formula  space group  method  atomic volume [Å³ per atom]  experimental value
CoIn₃ intermetallic  P4₂/mnm  DFT-r2SCAN  20.5  volume = 20.68 Å³/atom (diffraction)
CaSiTeO₆  P3̄1c  DFT-r2SCAN  11.8  -
Ti10CuSn6  P-31m  DFT-r2SCAN  18.6  -
C₃₆H₃₀I₂P₂Pd  P1̄  r2SCAN+rVV10  11.2  -